Computed values

When tetragonal LaZr2Ir2 in I4/mmm (P = 3 GPa) is calculated with LDA, the density of states within about 0.2 eV of the Fermi level is 0.734 states/eV per atom.

When cubic YGa3 in Pm-3m (fixed YAl3 cell) is calculated with optB88-vdW, the density of states within about 0.2 eV of the Fermi level is 0.417 states/eV per atom and the mean Fermi velocity is 7.357 10⁵ m/s.

We ran r²SCAN+rVV10 on CaCo2P2 in I4/mmm and found that its density of states within about 0.2 eV of the Fermi level is 0.428 states/eV per atom, its spin polarisation near the Fermi level is 20.69 % and its largest spin moment on one atom is 0.721 μB. When it is measured, the ordered moment is 0.32 μB (collapsed tetragonal, powder, for Co, neutron diffraction).

When Mn2Co3Al in Cmmm is calculated with r²SCAN+rVV10, the density of states within about 0.2 eV of the Fermi level is 0.413 states/eV per atom, the spin polarisation near the Fermi level is 61.63 % and the largest spin moment on one atom is 2.982 μB.